DFT results

optB88-vdW predicts that AlCl₂Pd₃Zr₂ [I4̄m2, tetragonal] has a calculated band gap of 0.00 eV.
GGA-PBEsol predicts that In$_2$BiSbS$_4$ [C2/m, No. 12] has a volume of 24.2 Å³ per atom.
LDA gives Cu2MnSn [Cmcm] (-1.5% biaxial strain in the (100) plane) a net moment of 0.91 μB per atom. In experiments on unstrained Cu2MnSn (Fm-3m), the saturation moment per atom is 1.02 μB (printed as average moment per Mn atom).
PET-OMAD-S (machine-learned potential) gives indium pyrosilicate [C2/m, No. 12] (at 6 GPa) a volume of 11.6 Å³ per atom. In experiments on In2Si2O7 (C2/m) at ambient pressure, the volume is 11.89 Å³/atom (300 K, diffraction).
GGA-PBE gives Li$_3$Ga [Fm-3m, No. 225] a lowest optical phonon at the zone centre (negative if imaginary) of 199.1 cm⁻¹.
GFN1-xTB (tight binding) predicts that In$_6$ScBN$_8$ [P-42m, No. 111] has a volume of 14.0 Å³ per atom.
GGA-PBE predicts that InGa$_5$N$_6$ [Cm, No. 8] has an energy of formation of -0.46 eV per atom.
GGA-PBEsol predicts that L11 PtCu has a lattice constant a of 2.704 Å, a lattice constant c of 12.71 Å, a density of 16.02 g/cm³ and a mean distance to the nearest neighbour of 2.631 Å. Measurements on it find a = 2.7, c = 12.9 Å (L1_1 (rhombohedral, ordered)). Measurements on PtCu (hongshiite, R-3m) find a density of 15.63 g/cm³.
MACE-MPA-0 (machine-learned potential) gives wurtzite aluminium nitride (biaxial ε$_∥$ = +1%, (0001) plane) an energy relative to the unstrained cell of 2.787 meV/atom and a mean in-plane stress, positive in tension of 4.100 GPa.
HSE06@PBE gives LuAlO3 [R3c] a calculated band gap of 6.98 eV.
LDA predicts that Ta5SiC6 [P31m] has an energy of formation of -0.29 eV per atom.
LDA gives BaSnS$_2$ [P2$_1$/c, No. 14] ((010) in-plane biaxial strain of +3%, no out-of-plane cell relaxation) a mean electron mass of 0.38 electron masses.
BLYP predicts that PdCu$_3$InBi [P-6m2, No. 187] has a density of states within about 0.2 eV of the Fermi level of 0.318 states/eV per atom.
HSE06@PBE predicts that MgI$_2$O$_6$ [P3, No. 143] (biaxial ε$_∥$ = -1.6%, (0001) plane) has a calculated band gap of 4.53 eV.
r²SCAN predicts that Heusler LiAg2Sn [Fm-3m] has a bulk modulus of 69 GPa.
GGA-PBEsol predicts that lanthanum oxyselenide [P-3m1, No. 164] (biaxial ε$_∥$ = -3%, (0001) plane) has a lowest optical phonon at the zone centre (negative if imaginary) of 105.9 cm⁻¹.
MACE-MPA-0 (machine-learned potential) predicts that MnPtPd$_2$Fe$_4$ [Pmmm, No. 47] has a bulk modulus of 154 GPa.
PET-OMat-S (machine-learned potential) gives chalcopyrite-type zinc germanium diphosphide (+1% [001] uniaxial strain) a volume of 20.6 Å³ per atom. Experiment gives unstrained ZnGeP2 (I-42d) a volume of 20.05 Å³/atom (diffraction).
LDA predicts that Ag$_2$Li$_4$BiSb [P4/nmm, No. 129] (-1% [100] uniaxial strain) has a volume of 16.8 Å³ per atom.
PET-OMAD-S (machine-learned potential) predicts that Ti4HfCN4 [R3m] has a lowest optical phonon at the zone centre (negative if imaginary) of 107.1 cm⁻¹.
LDA predicts that MoNbS$_4$ [P-6m2, No. 187] ((0001) in-plane biaxial strain of +2.4%, no out-of-plane cell relaxation) has a density of states within about 0.2 eV of the Fermi level of 0.449 states/eV per atom, an energy relative to the unstrained cell of 16.14 meV/atom and a mean in-plane stress, positive in tension of 6.082 GPa.
r²SCAN predicts that MnFeNi$_6$ [Cmmm, No. 65] has a density of states within about 0.4 eV of the Fermi level of 0.499 states/eV per atom, a spin polarisation near the Fermi level of -39.54 % and a largest spin moment on one atom of 3.556 μB.
GGA-PBEsol predicts that sarcopside-type Ni$_3$P$_2$O$_8$ (at 9 GPa) has a largest spin moment on one atom of 1.600 μB.
GGA-PBE gives rocksalt magnesium monosulfide [Fm-3m, No. 225] (sheared by +5.4% between the [001] and [110] axes) (remark: without LO-TO splitting) a top optical phonon of 224 cm⁻¹. As measured, unstrained MgS (Fm-3m) has a highest zone-centre phonon of 240 cm⁻¹ (infrared spectroscopy).